Computed values

We ran r²SCAN on strontium peroxide (space group I4/mmm, No. 139) and found that its total magnetic moment per atom is 0.00 Bohr magnetons per atom.
We ran r2SCAN+rVV10 on Ag3YSb2 (space group P4/nmm, No. 129) and found that its total magnetic moment per atom is 0.00 Bohr magnetons per atom.
When GaY4N5 (space group Cmc2_1, No. 36) is calculated with r²SCAN, the total magnetic moment per atom is 0.00 Bohr magnetons per atom.
We ran r2SCAN+U+rVV10 on iron(II) aluminate (space group I4_1/amd, No. 141) and found that its total magnetic moment per atom is 0.00 Bohr magnetons per atom.
When MoFe12Bi14O42 (space group C2, No. 5) is calculated with r2SCAN+rVV10, the total magnetic moment per atom is 0.00 Bohr magnetons per atom.
When MnBeF6 (space group P2_1/m, No. 11) is calculated with r²SCAN, the total magnetic moment per atom is 0.00 Bohr magnetons per atom.
When Fe2Ti4Mg (space group I4/mmm, No. 139) is calculated with r²SCAN, the total magnetic moment per atom is 0.00 Bohr magnetons per atom.
We ran r²SCAN on HfSi2N4 (space group C2/c, No. 15) and found that its total magnetic moment per atom is 0.00 Bohr magnetons per atom.
Experimentally, FePt (P4/mmm) has a net moment of 1.7 μB/atom. We ran r²SCAN on L10 iron platinum and found that its total magnetic moment per atom is 1.78 Bohr magnetons per atom.
We ran r²SCAN on MoScN2 (space group F-43m, No. 216) and found that its total magnetic moment per atom is 0.00 Bohr magnetons per atom.
We ran r²SCAN on CoGa6O (space group P21) and found that its total magnetic moment per atom is 0.00 Bohr magnetons per atom.
When V3PdSb3 (space group Cm) is calculated with r2SCAN+rVV10, the total magnetic moment per atom is 0.00 Bohr magnetons per atom.
When HfGeF8 (space group Cmmm, No. 65) is calculated with r2SCAN+rVV10, the total magnetic moment per atom is 0.00 Bohr magnetons per atom.
We ran r²SCAN on hexaiododisilane (space group R-3, No. 148) and found that its total magnetic moment per atom is 0.00 Bohr magnetons per atom.
When PdGeO4 (space group P2/m, No. 10) is calculated with r²SCAN, the total magnetic moment per atom is 0.00 Bohr magnetons per atom.
We ran r2SCAN+rVV10 on RuZnF7 (space group C2/m, No. 12) and found that its total magnetic moment per atom is 0.00 Bohr magnetons per atom.
We ran r2SCAN+rVV10 on Cu3SF (space group P2_13, No. 198) and found that its total magnetic moment per atom is 0.00 Bohr magnetons per atom.
We ran r²SCAN on NbMoO2 (space group P21/c) and found that its total magnetic moment per atom is 0.00 Bohr magnetons per atom.
We ran r²SCAN on YMgFe2 (space group R3m) and found that its total magnetic moment per atom is 0.00 Bohr magnetons per atom.
We ran r²SCAN on AlNi2Si (space group P6_3/mmc, No. 194) and found that its total magnetic moment per atom is 0.00 Bohr magnetons per atom.
When Cu3Bi2Cs3S6 (space group C2/m, No. 12) is calculated with r2SCANh, the total magnetic moment per atom is 0.00 Bohr magnetons per atom.
We ran r2SCAN+rVV10 on ruthenium monosilicide (space group P6_3/mmc, No. 194) and found that its total magnetic moment per atom is 0.00 Bohr magnetons per atom.
When HfYLaSrO6 (space group P2_1, No. 4) is calculated with r²SCAN, the total magnetic moment per atom is 0.00 Bohr magnetons per atom.
We ran r²SCAN on TiFe2CdAg4O8 (space group C2/m, No. 12) and found that its total magnetic moment per atom is 0.00 Bohr magnetons per atom.